DFT results

compound  symmetry  system  measured  method  work function [eV]
Mg₃ZnGa₃ (010) surface  C2/m, monoclinic  -  -  r2SCAN  4.16
V₃Mn₃Si₂ (011̄2) surface  R32, rhombohedral  -  -  r2SCAN  4.48
ThRhCd₂ (112) surface  Cmcm, orthorhombic  -  -  r2SCAN  3.74
Cr3Si-type Zr₃Hg (221) surface  -  -  -  r2SCAN  3.60
Mg₂Ag (105) surface  I4/mmm, tetragonal  -  -  r2SCAN  3.64
Ti₁₀Sn₃Sb₃ (101̄2) surface  P6̄2m, hexagonal  -  -  PBEsol  4.20
Ti₄TaOs (010) surface  C2/m, monoclinic  -  -  r2SCAN  4.51
Fe₂Co₂Ge (011̄5) surface  R3̄m, rhombohedral  -  -  r2SCAN  4.72
Pd  Fm-3m  (111) surface  work function = 5.55 eV ((111) face)  PBEsol  5.37
Ag₆Zn₇ (101̄1) surface  R3̄m, rhombohedral  -  -  r2SCAN  4.40
Dy₂Hg₃ (0001) surface  R3̄m, rhombohedral  -  -  r2SCAN  4.36
BaCd₄Ge₂ (201) surface  P4₂/mnm, tetragonal  -  -  r2SCAN  3.63
Sc₃SiS₂ (010) surface  Immm, orthorhombic  -  -  r2SCAN  3.30
BaZnPb (101̄3) surface  P6₃/mmc, hexagonal  -  -  r2SCAN+rVV10  3.00
ZrSn₂ (131) surface  Fddd, orthorhombic  -  -  r2SCAN+rVV10  4.21
BaAgGa₆ (111) surface  P4/mmm, tetragonal  -  -  r2SCAN  3.68